First-principles data

| crystal | symmetry | theory | volume [Å³/atom] | lab value |
|---|---|---|---|---|
| rhombohedral Hf₅Pt₂Cu₃In₃Sn₂ | R3m, #160 | r2SCAN+rVV10 | 20.1 | - |
| hexagonal HfAuIn | P-62m, #189 | r²SCAN | 20.2 | - |
| cubic Sr₈MgGe₄Ta₃O₂₄ | Pm-3m, #221 | r²SCAN | 11.9 | - |
| ReRuAlSi2 | I4mm | r²SCAN | 13.1 | - |
| trigonal Pb₆Sc₇Hf₈N₁₂ | P-3m1, #164 | r²SCAN | 15.9 | - |
| triclinic Zr₃O₅(TeO₃) | P-1, #2 | r²SCAN | 12.3 | - |
| cubic In₄As₃P | P-43m, #215 | r2SCAN+rVV10 | 27.4 | - |
| orthorhombic Ba₅Ta₄O₁₄ | Amm2, #38 | r²SCAN | 15.5 | - |
| cubic Y₃Os₃Ga₈ | Pm-3m, #221 | r²SCAN | 18.7 | - |
| cubic NbRh₂Zn | Fm-3m, #225 | r²SCAN | 14.6 | - |
| palmierite-type Ba₃Nb₂O₈ | - | r2SCAN+rVV10 | 17.1 | volume = 17.29 Å³/atom (diffraction) |
| monoclinic Ba₂ZrTiS₆ | P2₁/c, #14 | r2SCAN+rVV10 | 23.4 | - |
| orthorhombic Pt₄Cu₂ZnAl | Cmmm, #65 | r²SCAN | 13.8 | - |
| tetragonal CuAl₃PN₅ | P-42₁m, #113 | r²SCAN | 10.0 | - |
| Zr12Sn2TcSiO32 | Fmm2 | r²SCAN | 11.1 | - |
| Ag2MgO2 | R-3m | r²SCAN | 12.2 | - |